Relaxed structures from a DFT study of Ta on Cd's site in CdTe (F-43m)

They can include metastable forms and reference structures, such as a clean host or a free molecule. Learned potentials proposed many of the starting structures, and made any amorphous part.

A periodic cell (Cd63TaTe64, charge +1, atomic moments summing to 1.3 μB), relaxed in r2SCAN+rVV10:
128
Lattice="-13.0339 0 13.0339 0 13.0339 13.0339 -13.0339 13.0339 0" pbc="T T T"
Ta 0 -0.001 0
Cd -3.27 3.274 0.031
Cd -6.516 6.518 0
Cd -9.758 9.762 0.032
Cd -3.273 0.032 3.273
Cd -6.524 3.266 3.264
Cd -0.032 3.274 3.27
Cd -9.77 6.512 3.263
Cd -3.266 6.525 3.266
Cd -13.003 9.761 3.277
Cd -6.512 9.77 3.267
Cd -9.76 13.008 3.273
Te -4.888 4.886 4.887
Te -8.147 8.145 4.888
Te -11.408 11.411 4.898
Te -14.659 14.661 4.897
Cd -6.517 0 6.516
Cd -9.77 3.266 6.51
Cd -3.264 3.266 6.524
Cd -13.035 6.517 6.518
Cd -6.517 6.516 6.517
Cd 0.001 6.517 6.516
Cd -16.293 9.778 6.525
Cd -9.769 9.771 6.521
Cd -3.265 9.769 6.513
Cd -13.034 13.037 6.54
Cd -6.517 13.033 6.516
Cd -9.776 16.294 6.524
Te -8.146 4.886 8.146
Te -11.408 8.147 8.144
Te -4.887 8.144 8.147
Te -14.666 11.403 8.149
Te -8.146 11.409 8.145
Te -17.922 14.66 8.145
Te -14.659 17.923 8.146
Te -11.401 14.667 8.151
Cd -9.759 0.032 9.76
Cd -13.001 3.274 9.764
Cd -6.509 3.266 9.769
Cd -16.29 6.522 9.778
Cd -9.768 6.526 9.767
Cd -3.263 6.512 9.77
Cd -19.544 9.777 9.777
Cd -13.031 9.778 9.775
Cd -6.522 9.771 9.767
Cd -0.03 9.76 9.757
Cd -16.291 13.038 9.777
Cd -9.777 13.031 9.777
Cd -3.273 13.006 9.76
Cd -13.037 16.292 9.778
Cd -6.521 16.291 9.778
Cd -9.777 19.547 9.778
Te -11.408 4.902 11.409
Te -8.146 8.148 11.407
Te -14.666 8.152 11.402
Te -17.918 11.404 11.402
Te -11.406 11.405 11.404
Te -4.899 11.41 11.407
Te -21.17 14.661 11.408
Te -14.664 14.663 11.405
Te -8.151 14.667 11.401
Te -17.922 17.923 11.409
Te -11.403 17.919 11.403
Te -14.659 21.172 11.408
Cd -9.763 3.275 13.002
Cd -13.034 6.545 13.034
Cd -6.519 6.518 13.033
Cd -16.292 9.778 13.037
Cd -9.777 9.78 13.03
Cd -3.277 9.761 13.002
Cd -19.529 13.036 13.035
Cd -13.035 13.035 13.033
Cd -6.539 13.036 13.033
Cd -16.291 16.292 13.031
Cd -9.778 16.292 13.037
Cd -13.034 19.533 13.034
Te -24.495 14.605 14.606
Te -14.607 24.492 14.607
Te -14.66 4.902 14.659
Te -17.923 8.147 14.66
Te -11.402 8.153 14.666
Te -21.169 11.409 14.661
Te -14.663 11.405 14.662
Te -8.15 11.403 14.665
Te -17.917 14.667 14.666
Te -11.406 14.662 14.663
Te -4.898 14.661 14.659
Te -21.188 17.914 14.665
Te -14.666 17.92 14.666
Te -8.146 17.923 14.659
Te -17.915 21.187 14.666
Te -11.409 21.173 14.66
Cd -9.777 6.524 16.291
Cd -13.038 9.779 16.291
Cd -6.524 9.777 16.291
Cd -16.291 13.031 16.291
Cd -9.777 13.037 16.29
Cd -19.545 16.294 16.292
Cd -13.031 16.292 16.29
Cd -16.291 19.547 16.292
Te -14.659 8.146 17.923
Te -17.921 11.407 17.923
Te -11.402 11.402 17.918
Te -21.186 14.667 17.916
Te -14.666 14.666 17.917
Te -8.146 14.66 17.921
Te -24.437 17.914 17.912
Te -17.919 17.923 17.924
Te -11.409 17.923 17.922
Te -21.176 21.175 17.924
Te -14.666 21.189 17.916
Te -17.914 24.436 17.913
Cd -9.775 9.777 19.543
Cd -13.034 13.036 19.529
Cd -16.29 16.291 19.547
Cd -19.549 19.549 19.553
Te -14.66 11.409 21.17
Te -17.915 14.665 21.187
Te -11.409 14.66 21.17
Te -21.178 17.923 21.183
Te -14.664 17.913 21.19
Te -24.434 21.187 21.186
Te -17.922 21.177 21.181
Te -21.188 24.435 21.188
Te -17.912 17.914 24.438
Te -21.187 21.188 24.437
Te -14.606 14.605 24.495
Te -24.494 24.492 24.495

A periodic cell (Cd63TaTe64, atomic moments summing to 1.8 μB), relaxed in r2SCAN+rVV10:
128
Lattice="-13.0339 0 13.0339 0 13.0339 13.0339 -13.0339 13.0339 0" pbc="T T T"
Cd -0.034 3.29 3.297
Cd -3.259 6.503 3.255
Cd -6.514 9.757 3.257
Cd -9.726 12.981 3.309
Te -4.889 4.879 4.886
Te -8.149 8.137 4.886
Te -11.415 11.398 4.897
Te -14.666 14.65 4.891
Cd -6.516 6.509 6.517
Cd -9.776 9.758 6.521
Cd -3.262 9.761 6.508
Cd -13.034 13.034 6.533
Cd -6.519 13.026 6.516
Cd -16.297 16.285 6.519
Cd -9.781 16.296 6.53
Cd -13.034 19.556 6.527
Te -8.148 4.879 8.144
Te -11.408 8.136 8.147
Te -4.888 8.138 8.145
Te -14.664 11.397 8.148
Te -8.149 11.397 8.142
Te -17.921 14.652 8.147
Te -14.664 17.915 8.142
Te -11.403 14.663 8.155
Cd -3.287 13.015 9.749
Cd -9.778 6.503 9.775
Cd -13.034 9.766 9.777
Cd -6.524 9.76 9.773
Cd -0.018 9.774 9.77
Cd -16.291 13.025 9.777
Cd -9.774 13.022 9.776
Cd -19.549 16.285 9.771
Cd -13.038 16.291 9.78
Cd -6.525 16.293 9.78
Cd -16.293 19.541 9.774
Cd -9.782 19.553 9.782
Te -11.419 4.878 11.399
Te -14.664 8.137 11.405
Te -8.151 8.134 11.404
Te -17.921 11.397 11.406
Te -11.405 11.396 11.405
Te -4.901 11.4 11.397
Te -21.176 14.649 11.401
Te -14.663 14.656 11.405
Te -8.152 14.661 11.403
Te -17.925 17.915 11.403
Te -11.408 17.921 11.408
Te -14.665 21.174 11.402
Cd -9.734 3.292 12.996
Cd -13.033 6.513 13.035
Cd -16.291 9.766 13.035
Cd -9.775 9.766 13.033
Cd -3.266 9.77 13.015
Cd -19.537 13.033 13.036
Cd -13.033 13.025 13.034
Cd -6.525 13.027 13.03
Cd -16.29 16.289 13.029
Cd -9.781 16.286 13.035
Cd -3.247 16.26 13.017
Cd -13.038 19.546 13.034
Cd -19.541 19.554 13.034
Cd -6.528 19.551 13.03
Cd -9.814 22.839 13.027
Ta -25.966 13.158 13.136
Te -14.605 24.517 14.538
Te -14.669 4.877 14.649
Te -17.921 8.135 14.659
Te -11.405 8.14 14.663
Te -21.173 11.396 14.653
Te -14.663 11.396 14.663
Te -8.148 11.398 14.662
Te -24.379 14.712 14.716
Te -17.914 14.662 14.666
Te -11.405 14.655 14.663
Te -4.893 14.659 14.658
Te -21.17 17.93 14.668
Te -14.664 17.917 14.663
Te -8.151 17.918 14.66
Te -17.916 21.187 14.664
Te -11.413 21.186 14.66
Cd -9.773 6.52 16.295
Cd -13.035 9.767 16.294
Cd -16.291 13.021 16.294
Cd -9.776 13.024 16.291
Cd -3.245 13.027 16.268
Cd -19.538 16.295 16.289
Cd -13.033 16.285 16.289
Cd -6.52 16.287 16.292
Cd -9.78 19.547 16.288
Cd -16.287 19.554 16.287
Cd -19.549 22.807 16.291
Cd -13.043 22.842 16.257
Te -14.665 8.135 17.916
Te -17.928 11.398 17.917
Te -11.406 11.398 17.92
Te -21.175 14.677 17.928
Te -14.665 14.661 17.917
Te -8.147 14.655 17.919
Te -24.435 17.931 17.931
Te -17.916 17.931 17.921
Te -11.407 17.917 17.918
Te -21.175 21.183 17.924
Te -14.655 21.203 17.901
Te -17.909 24.441 17.908
Cd -13.037 13.028 19.544
Cd -16.289 16.293 19.543
Cd -9.776 16.285 19.548
Cd -13.037 19.552 19.539
Cd -16.293 22.805 19.548
Cd -19.551 26.06 19.549
Cd -19.55 19.549 19.553
Cd -22.809 22.805 19.55
Te -14.672 11.401 21.167
Te -17.932 14.675 21.17
Te -11.411 14.659 21.176
Te -21.182 17.93 21.186
Te -14.658 17.914 21.184
Te -24.437 21.189 21.187
Te -17.923 21.183 21.183
Te -21.194 24.442 21.191
Cd -9.799 13.026 22.823
Cd -13.05 16.262 22.821
Cd -16.294 19.545 22.808
Cd -19.558 22.808 22.812
Te -17.917 17.913 24.444
Te -21.202 21.201 24.448
Te -14.612 14.544 24.49
Te -24.561 24.519 24.5

A periodic cell (Cd63TaTe64, charge +2, atomic moments summing to 0.7 μB), relaxed in r2SCAN+rVV10:
128
Lattice="-13.0339 0 13.0339 0 13.0339 13.0339 -13.0339 13.0339 0" pbc="T T T"
Cd -6.513 6.519 0.005
Ta -13.032 13.031 0.001
Cd -3.298 3.301 0.065
Cd -9.727 9.733 0.068
Cd -3.3 0.071 3.301
Cd -6.536 3.277 3.275
Cd -0.068 3.321 3.316
Cd -9.767 6.506 3.271
Cd -3.268 6.534 3.273
Cd -12.969 9.735 3.304
Cd -6.501 9.763 3.278
Cd -9.736 12.983 3.299
Te -4.881 4.885 4.888
Te -8.146 8.143 4.89
Te -11.414 11.418 4.906
Te -14.644 14.654 4.909
Cd -6.515 0.007 6.518
Cd -9.77 3.27 6.504
Cd -3.262 3.27 6.53
Cd -13.034 6.523 6.515
Cd -6.516 6.512 6.518
Cd -16.291 9.789 6.532
Cd -9.764 9.766 6.526
Cd -3.267 9.766 6.509
Cd -6.516 13.036 6.517
Cd -9.773 16.29 6.537
Cd -13.028 13.034 6.569
Te -8.15 4.883 8.147
Te -4.885 8.144 8.147
Te -11.413 8.151 8.146
Te -8.148 11.414 8.144
Te -17.914 14.658 8.146
Te -14.651 17.923 8.146
Te -14.665 11.405 8.159
Te -11.399 14.67 8.161
Cd -9.73 0.072 9.732
Cd -12.964 3.319 9.719
Cd -0.061 9.736 9.734
Cd -3.299 12.983 9.736
Cd -6.496 3.275 9.761
Cd -16.295 6.539 9.783
Cd -9.765 6.533 9.761
Cd -3.264 6.506 9.764
Cd -19.537 9.785 9.782
Cd -13.026 9.785 9.783
Cd -6.531 9.763 9.758
Cd -16.286 13.042 9.784
Cd -9.779 13.029 9.783
Cd -13.039 16.289 9.784
Cd -6.532 16.296 9.781
Cd -9.776 19.542 9.787
Te -11.416 4.913 11.413
Te -8.147 8.148 11.411
Te -14.666 8.16 11.402
Te -17.911 11.405 11.404
Te -11.404 11.408 11.41
Te -4.911 11.415 11.407
Te -21.154 14.661 11.412
Te -14.659 14.662 11.409
Te -8.155 14.669 11.402
Te -17.916 17.924 11.412
Te -11.4 17.913 11.403
Te -14.65 21.162 11.414
Cd -9.735 3.302 12.97
Cd -6.518 6.517 13.031
Cd -13.034 6.57 13.034
Cd -3.305 9.732 12.969
Cd -16.287 9.784 13.041
Cd -9.778 9.782 13.029
Cd -19.508 13.035 13.037
Cd -13.033 13.035 13.034
Cd -6.559 13.036 13.032
Cd -16.287 16.287 13.029
Cd -9.781 16.287 13.041
Cd -13.033 19.505 13.035
Te -24.5 14.579 14.565
Te -14.611 24.523 14.567
Te -14.651 4.913 14.655
Te -17.918 8.15 14.658
Te -11.4 8.159 14.667
Te -21.156 11.414 14.664
Te -14.66 11.409 14.661
Te -8.156 11.405 14.665
Te -17.913 14.669 14.668
Te -11.408 14.661 14.661
Te -4.913 14.661 14.658
Te -21.189 17.914 14.669
Te -14.667 17.913 14.666
Te -8.149 17.925 14.655
Te -17.917 21.19 14.67
Te -11.416 21.162 14.656
Cd -9.771 6.539 16.286
Cd -13.041 9.784 16.287
Cd -6.529 9.785 16.288
Cd -16.288 13.029 16.286
Cd -9.781 13.042 16.286
Cd -19.536 16.296 16.289
Cd -13.028 16.288 16.286
Cd -16.29 19.541 16.284
Te -14.653 8.15 17.924
Te -17.918 11.414 17.925
Te -11.402 11.404 17.91
Te -21.187 14.677 17.913
Te -14.669 14.669 17.911
Te -8.149 14.657 17.922
Te -24.419 17.918 17.915
Te -17.923 17.932 17.922
Te -11.416 17.923 17.922
Te -21.175 21.186 17.925
Te -14.678 21.198 17.909
Te -17.912 24.436 17.911
Cd -9.776 9.788 19.537
Cd -13.04 13.032 19.501
Cd -16.294 16.291 19.533
Cd -13.032 6.523 19.555
Cd -19.55 19.558 19.552
Te -14.653 11.417 21.165
Te -17.915 14.677 21.191
Te -11.421 14.653 21.159
Te -21.177 17.932 21.181
Te -14.681 17.918 21.189
Te -24.423 21.198 21.195
Te -17.923 21.187 21.179
Te -21.187 24.436 21.191
Te -17.911 17.914 24.434
Te -21.183 21.192 24.434
Te -14.599 14.578 24.536
Te -24.486 24.524 24.537

A periodic cell (Cd26TaTe27, charge +3), relaxed in HSE06 with forces of up to 0.15 eV/Å left:
54
Lattice="9.7754 0 -9.7754 0 9.7754 -9.7754 9.7754 9.7754 0" pbc="T T T"
Te 11.255 11.265 -18.074
Te 18.011 18.019 -18.01
Te 14.671 14.665 -17.897
Te 14.664 11.442 -14.661
Te 11.432 14.665 -14.657
Te 17.899 14.663 -14.666
Te 14.664 17.904 -14.664
Te 11.399 8.155 -14.64
Te 8.166 11.382 -14.634
Cd 6.534 6.544 -13.015
Cd 9.783 9.772 -12.986
Cd 13.009 13.022 -13.002
Te 11.39 4.909 -11.389
Te 8.145 8.142 -11.404
Te 14.641 8.154 -11.399
Te 4.916 11.383 -11.382
Te 11.4 11.397 -11.401
Te 8.161 14.634 -11.391
Te 14.656 14.666 -11.425
Te 18.056 11.278 -11.265
Te 11.321 18.021 -11.312
Cd 9.776 6.57 -9.775
Cd 6.564 9.772 -9.767
Cd 12.987 9.77 -9.781
Cd 9.775 12.995 -9.774
Ta 9.77 19.501 -9.781
Cd 6.424 3.352 -9.661
Cd 3.328 6.458 -9.669
Te 8.159 4.909 -8.163
Te 14.631 11.381 -8.168
Te 11.387 14.635 -8.161
Te 11.402 8.141 -8.147
Te 4.91 8.157 -8.149
Te 8.15 11.395 -8.148
Cd 9.767 9.768 -6.56
Cd 3.261 3.269 -6.515
Cd 6.503 6.509 -6.499
Cd 13.019 6.547 -6.534
Cd 6.548 13.022 -6.542
Cd 6.439 0.118 -6.439
Cd 9.656 3.366 -6.414
Cd 0.101 6.456 -6.444
Cd 3.34 9.689 -6.433
Te 4.887 4.866 -4.889
Te 8.153 8.151 -4.907
Te 11.383 11.381 -4.919
Cd 3.342 0.121 -3.34
Cd 6.514 3.269 -3.26
Cd 0.116 3.353 -3.35
Cd 3.276 6.508 -3.272
Cd 9.684 6.457 -3.321
Cd 6.44 9.689 -3.336
Cd 3.355 3.359 -0.112
Cd 6.453 6.458 -0.098

A periodic cell (Cd26TaTe27, charge +2, net moment 1 μB), relaxed in HSE06 with forces of up to 0.11 eV/Å left:
54
Lattice="9.7754 0 -9.7754 0 9.7754 -9.7754 9.7754 9.7754 0" pbc="T T T"
Te 11.325 11.305 -18.032
Te 17.948 17.987 -18.001
Te 14.658 14.656 -17.916
Te 14.662 11.424 -14.663
Te 11.43 14.667 -14.653
Te 17.899 14.665 -14.669
Te 14.664 17.921 -14.664
Te 11.403 8.151 -14.649
Te 8.166 11.391 -14.644
Cd 6.52 6.54 -13.019
Cd 9.783 9.774 -12.999
Cd 13.026 13.028 -13.006
Te 11.395 4.902 -11.398
Te 8.143 8.141 -11.404
Te 14.648 8.148 -11.408
Te 4.908 11.397 -11.396
Te 11.405 11.397 -11.4
Te 8.159 14.645 -11.399
Te 14.668 14.657 -11.406
Te 17.993 11.312 -11.303
Te 11.385 17.992 -11.322
Cd 9.775 6.554 -9.774
Cd 6.54 9.775 -9.771
Cd 13.011 9.773 -9.777
Cd 9.774 13.009 -9.774
Ta 9.771 19.511 -9.779
Cd 6.479 3.303 -9.702
Cd 3.306 6.479 -9.703
Te 8.155 4.901 -8.152
Te 14.641 11.394 -8.155
Te 11.39 14.645 -8.153
Te 4.903 8.149 -8.14
Te 11.405 8.14 -8.146
Te 8.144 11.396 -8.149
Cd 6.476 0.084 -6.473
Cd 3.254 3.269 -6.51
Cd 0.07 6.482 -6.468
Cd 6.507 6.509 -6.501
Cd 13.034 6.542 -6.528
Cd 3.299 9.728 -6.474
Cd 9.768 9.771 -6.548
Cd 6.529 13.027 -6.538
Cd 9.697 3.337 -6.445
Te 4.886 4.869 -4.888
Te 8.148 8.148 -4.898
Te 11.383 11.39 -4.908
Cd 3.304 0.085 -3.304
Cd 0.082 3.331 -3.323
Cd 6.521 3.269 -3.264
Cd 3.271 6.51 -3.27
Cd 9.715 6.486 -3.297
Cd 6.476 9.728 -3.3
Cd 3.299 3.305 -0.07
Cd 6.472 6.477 -0.067

A periodic cell (Cd26TaTe27, charge +1, net moment 2 μB), relaxed in HSE06 with forces of up to 0.10 eV/Å left:
54
Lattice="9.7754 0 -9.7754 0 9.7754 -9.7754 9.7754 9.7754 0" pbc="T T T"
Te 11.344 11.346 -17.984
Te 17.953 17.947 -17.956
Te 14.661 14.653 -17.915
Te 11.403 8.152 -14.654
Te 8.152 11.399 -14.656
Te 14.665 11.419 -14.662
Te 11.413 14.65 -14.667
Te 17.915 14.655 -14.659
Te 14.662 17.919 -14.664
Cd 6.519 6.528 -13.03
Cd 9.775 9.785 -13.015
Cd 13.027 13.035 -13.019
Te 11.398 4.899 -11.399
Te 8.14 8.143 -11.408
Te 14.654 8.148 -11.404
Te 4.896 11.4 -11.398
Te 11.402 11.4 -11.401
Te 8.15 14.652 -11.401
Te 14.664 14.657 -11.408
Te 11.373 17.948 -11.37
Te 17.977 11.35 -11.347
Cd 9.774 6.551 -9.774
Cd 6.532 9.784 -9.773
Cd 13.02 9.782 -9.772
Cd 9.777 13.03 -9.772
Ta 9.772 19.511 -9.778
Cd 6.504 3.283 -9.741
Cd 3.283 6.506 -9.738
Te 8.15 4.897 -8.152
Te 14.654 11.398 -8.152
Te 11.407 8.141 -8.142
Te 4.896 8.151 -8.144
Te 8.149 11.398 -8.148
Te 11.399 14.654 -8.148
Cd 6.501 0.04 -6.498
Cd 3.262 3.27 -6.513
Cd 9.742 3.283 -6.504
Cd 0.032 6.506 -6.488
Cd 6.513 6.52 -6.51
Cd 13.033 6.528 -6.519
Cd 3.277 9.761 -6.495
Cd 9.777 9.78 -6.527
Cd 6.532 13.036 -6.527
Te 4.887 4.884 -4.888
Te 8.147 8.146 -4.894
Te 11.398 11.397 -4.895
Cd 3.28 0.041 -3.274
Cd 0.035 3.283 -3.27
Cd 6.515 3.271 -3.261
Cd 3.264 6.52 -3.264
Cd 9.749 6.499 -3.283
Cd 6.501 9.757 -3.275
Cd 3.272 3.285 -0.032
Cd 6.493 6.503 -0.031

A periodic cell (Cd26TaTe27, net moment 3 μB), relaxed in HSE06:
54
Lattice="9.7754 0 -9.7754 0 9.7754 -9.7754 9.7754 9.7754 0" pbc="T T T"
Te 18.001 17.986 -18.021
Te 11.438 11.358 -17.882
Te 14.665 14.665 -17.923
Cd 9.764 6.546 -16.31
Cd 9.77 13.04 -16.278
Cd 16.322 19.534 -16.322
Te 11.396 8.131 -14.652
Te 8.141 11.391 -14.667
Te 14.661 11.42 -14.665
Te 11.406 14.665 -14.662
Te 17.928 14.665 -14.663
Te 14.664 17.938 -14.662
Cd 6.513 6.527 -13.035
Cd 13.027 6.509 -13.025
Cd 9.778 9.788 -13.029
Cd 13.032 13.047 -13.025
Cd 13.005 19.534 -13.006
Te 11.392 4.865 -11.397
Te 8.144 8.143 -11.405
Te 14.652 8.132 -11.403
Te 17.915 11.308 -11.415
Te 4.88 11.391 -11.408
Te 11.404 11.404 -11.4
Te 8.143 14.658 -11.408
Te 14.661 14.667 -11.394
Te 11.304 17.985 -11.328
Cd 3.236 6.547 -9.784
Cd 9.776 6.528 -9.773
Cd 16.304 6.535 -9.772
Cd 6.519 9.787 -9.772
Cd 13.036 9.784 -9.774
Cd 3.268 13.037 -9.775
Cd 16.298 13.018 -9.789
Cd 9.777 13.051 -9.773
Ta 9.804 0.111 -9.749
Te 8.15 4.865 -8.159
Te 4.894 8.132 -8.153
Te 11.406 8.143 -8.145
Te 8.149 11.403 -8.147
Te 14.669 11.395 -8.145
Te 11.405 14.665 -8.143
Cd 3.259 3.263 -6.518
Cd 6.522 6.509 -6.525
Cd 13.041 6.53 -6.512
Cd 3.301 9.735 -6.47
Cd 9.776 9.784 -6.514
Cd 6.525 13.046 -6.52
Te 4.886 4.879 -4.888
Te 8.147 8.131 -4.901
Te 11.407 11.395 -4.883
Cd 6.516 3.261 -3.256
Cd 9.779 6.534 -3.251
Cd 6.479 9.744 -3.299
Cd 9.766 13.022 -3.254

A periodic cell (Cd26TaTe27, charge -1, net moment 4 μB), relaxed in HSE06:
54
Lattice="9.7754 0 -9.7754 0 9.7754 -9.7754 9.7754 9.7754 0" pbc="T T T"
Cd 13.026 13.024 -19.522
Cd 16.334 16.316 -19.515
Te 18.048 17.998 -18.047
Te 11.44 11.369 -17.879
Te 14.665 14.668 -17.921
Cd 16.353 19.507 -16.351
Cd 9.796 13.026 -16.297
Cd 16.294 13.053 -16.287
Cd 13.047 16.302 -16.281
Cd 19.514 16.318 -16.328
Te 11.396 8.119 -14.663
Te 8.143 11.388 -14.674
Te 14.667 11.429 -14.659
Te 11.409 14.665 -14.664
Te 17.922 14.669 -14.66
Te 14.664 17.956 -14.662
Cd 13.018 6.509 -13.018
Cd 9.784 9.778 -13.041
Cd 6.515 13.024 -13.032
Cd 19.525 13.019 -13.026
Cd 13.039 13.052 -13.03
Cd 9.813 16.313 -12.998
Cd 16.282 16.301 -13.039
Cd 12.974 19.509 -12.974
Te 11.394 4.853 -11.397
Te 8.147 8.142 -11.401
Te 14.662 8.116 -11.397
Te 4.873 11.389 -11.403
Te 11.405 11.401 -11.403
Te 17.887 11.36 -11.447
Te 8.141 14.654 -11.41
Te 14.661 14.671 -11.399
Te 11.276 17.999 -11.282
Ta 9.776 0.213 -9.775
Cd 9.776 6.509 -9.774
Cd 6.509 9.78 -9.764
Cd 13.044 9.776 -9.78
Cd 16.302 13.014 -9.81
Cd 9.78 13.058 -9.771
Cd 12.991 16.322 -9.808
Te 8.149 4.851 -8.16
Te 4.884 8.122 -8.152
Te 11.403 8.139 -8.147
Te 8.148 11.403 -8.144
Te 14.676 11.387 -8.147
Te 11.412 14.658 -8.136
Cd 6.531 6.509 -6.536
Cd 3.289 9.762 -6.48
Cd 9.77 9.776 -6.505
Cd 13.039 13.024 -6.515
Te 4.888 4.878 -4.887
Te 8.153 8.114 -4.891
Te 11.406 11.389 -4.877
Cd 6.488 9.75 -3.29

A periodic cell (Cd26TaTe27, charge -3, net moment 2 μB), relaxed in HSE06 with forces of up to 0.11 eV/Å left:
54
Lattice="9.7754 0 -9.7754 0 9.7754 -9.7754 9.7754 9.7754 0" pbc="T T T"
Cd 16.371 16.339 -19.484
Te 18.153 18.073 -18.159
Te 11.414 11.407 -17.917
Te 14.686 14.693 -17.905
Cd 19.472 16.331 -16.382
Cd 16.408 19.389 -16.409
Cd 16.292 13.04 -16.286
Cd 13.081 16.331 -16.257
Cd 9.803 13.051 -16.248
Te 11.375 8.116 -14.686
Te 8.12 11.383 -14.7
Te 14.66 11.409 -14.67
Te 11.432 14.696 -14.651
Te 17.916 14.686 -14.676
Te 14.671 18.014 -14.663
Cd 9.772 9.797 -13.063
Cd 16.257 16.319 -13.075
Cd 13.036 6.548 -13.029
Cd 6.528 13.028 -13.043
Cd 13.051 13.051 -13.039
Cd 9.836 16.333 -12.971
Cd 12.931 19.423 -12.952
Te 11.416 4.859 -11.425
Te 8.15 8.134 -11.415
Te 14.685 8.131 -11.385
Te 4.864 11.392 -11.443
Te 11.408 11.4 -11.409
Te 17.965 11.355 -11.39
Te 8.139 14.661 -11.418
Te 14.66 14.691 -11.408
Te 11.188 18.078 -11.221
Cd 12.942 16.343 -9.87
Ta 9.815 0.21 -9.769
Cd 9.788 6.494 -9.786
Cd 6.499 9.795 -9.799
Cd 13.065 9.8 -9.766
Cd 3.308 13.046 -9.752
Cd 16.277 13.01 -9.832
Cd 9.781 13.067 -9.778
Te 8.145 4.856 -8.162
Te 4.872 8.12 -8.193
Te 11.413 8.136 -8.154
Te 8.15 11.395 -8.156
Te 14.706 11.387 -8.125
Te 11.423 14.663 -8.145
Cd 3.288 3.267 -6.534
Cd 6.538 6.544 -6.548
Cd 3.275 9.746 -6.508
Cd 9.8 9.797 -6.501
Te 4.903 4.905 -4.896
Te 8.176 8.129 -4.891
Te 11.447 11.405 -4.887
Cd 6.517 9.766 -3.278
Cd 9.748 13.017 -3.297

A periodic cell (Cd26TaTe27, charge +3), relaxed in DD-RSH-CAM:
54
Lattice="9.7754 0 -9.7754 0 9.7754 -9.7754 9.7754 9.7754 0" pbc="T T T"
Te 11.259 11.272 -18.068
Te 18.008 18.018 -18.007
Te 14.671 14.666 -17.893
Te 14.664 11.445 -14.661
Te 11.435 14.666 -14.656
Te 17.896 14.664 -14.666
Te 14.664 17.901 -14.664
Te 11.398 8.157 -14.64
Te 8.168 11.381 -14.634
Cd 6.535 6.544 -13.014
Cd 9.783 9.771 -12.985
Cd 13.009 13.021 -13.002
Te 11.388 4.909 -11.388
Te 8.145 8.142 -11.405
Te 14.641 8.155 -11.398
Te 4.916 11.382 -11.38
Te 11.401 11.397 -11.401
Te 8.162 14.635 -11.39
Te 14.657 14.666 -11.428
Te 18.053 11.285 -11.268
Te 11.324 18.02 -11.314
Cd 9.775 6.571 -9.775
Cd 6.565 9.771 -9.767
Cd 12.986 9.769 -9.782
Cd 9.775 12.993 -9.774
Ta 9.769 19.504 -9.781
Cd 6.424 3.352 -9.665
Cd 3.33 6.456 -9.671
Te 8.161 4.909 -8.164
Te 4.91 8.159 -8.15
Te 14.631 11.38 -8.17
Te 11.386 14.635 -8.162
Te 11.403 8.141 -8.146
Te 8.149 11.396 -8.148
Cd 9.767 9.767 -6.562
Cd 3.26 3.267 -6.515
Cd 6.504 6.508 -6.501
Cd 13.018 6.547 -6.534
Cd 6.548 13.021 -6.542
Cd 6.437 0.117 -6.437
Cd 9.661 3.363 -6.416
Cd 0.099 6.454 -6.443
Cd 3.339 9.692 -6.433
Te 4.886 4.867 -4.889
Te 8.153 8.153 -4.907
Te 11.381 11.38 -4.92
Cd 3.343 0.119 -3.341
Cd 6.514 3.267 -3.259
Cd 0.112 3.352 -3.349
Cd 3.275 6.508 -3.271
Cd 9.686 6.456 -3.322
Cd 6.441 9.692 -3.334
Cd 3.354 3.358 -0.109
Cd 6.452 6.456 -0.096

A periodic cell (Cd26TaTe27, charge +2, net moment 1 μB), relaxed in DD-RSH-CAM:
54
Lattice="9.7754 0 -9.7754 0 9.7754 -9.7754 9.7754 9.7754 0" pbc="T T T"
Te 11.321 11.304 -18.038
Te 17.951 17.991 -18.008
Te 14.657 14.656 -17.916
Te 11.402 8.153 -14.651
Te 14.662 11.424 -14.663
Te 11.429 14.667 -14.653
Te 17.9 14.665 -14.669
Te 14.665 17.921 -14.664
Te 8.168 11.391 -14.645
Cd 6.52 6.539 -13.02
Cd 9.783 9.773 -12.999
Cd 13.026 13.028 -13.007
Te 11.394 4.9 -11.397
Te 8.143 8.141 -11.405
Te 14.651 8.15 -11.408
Te 4.906 11.396 -11.394
Te 11.406 11.398 -11.4
Te 8.16 14.647 -11.399
Te 14.669 14.657 -11.406
Te 17.997 11.311 -11.297
Te 11.382 17.996 -11.316
Cd 9.775 6.553 -9.775
Cd 6.539 9.774 -9.771
Cd 13.011 9.773 -9.777
Cd 9.774 13.009 -9.774
Ta 9.771 19.51 -9.779
Cd 6.482 3.3 -9.706
Cd 3.305 6.48 -9.704
Te 8.157 4.9 -8.153
Te 14.643 11.394 -8.157
Te 11.388 14.647 -8.153
Te 11.406 8.14 -8.146
Te 4.901 8.151 -8.14
Te 8.143 11.397 -8.149
Cd 6.479 0.082 -6.475
Cd 3.253 3.267 -6.511
Cd 9.703 3.332 -6.45
Cd 0.065 6.485 -6.471
Cd 6.508 6.509 -6.502
Cd 13.034 6.54 -6.528
Cd 3.295 9.733 -6.476
Cd 9.767 9.77 -6.548
Cd 6.528 13.027 -6.537
Te 4.886 4.869 -4.888
Te 8.148 8.149 -4.896
Te 11.381 11.389 -4.907
Cd 3.302 0.083 -3.302
Cd 0.075 3.326 -3.318
Cd 6.522 3.267 -3.263
Cd 3.27 6.51 -3.269
Cd 9.72 6.489 -3.294
Cd 6.48 9.733 -3.297
Cd 3.296 3.303 -0.066
Cd 6.473 6.478 -0.065
